First-principles data

| crystal | symmetry | system | method | result | experiment |
|---|---|---|---|---|---|
| GaN | - | - | GGA-PBEsol | ΔHf -0.6 eV atom⁻¹ | formation enthalpy = -130 kJ/mol (a quantity whose measured values have been debated) |
| In3AlAs4 | R3m, No. 160 | -1.6% equibiaxial strain in (0001) | GGA-PBEsol | strain-induced change in total energy 5.490 meV/atom; mean in-plane stress σ∥ (positive = tensile) -2.076 GPa | - |
| YScAlInN4 | Cm, No. 8 | +1.2% uniaxial deformation along [001] | GGA-PBE | reciprocal of the direction-averaged inverse hole effective mass 0.658 m_e; strain-induced change in total energy 0.620 meV/atom; σ (uniaxial, tension positive) 1.417 GPa | - |
| Ge | P43212 | - | vdW-DF-cx | calculated lowest direct band-gap energy E_dir 0.293 eV | - |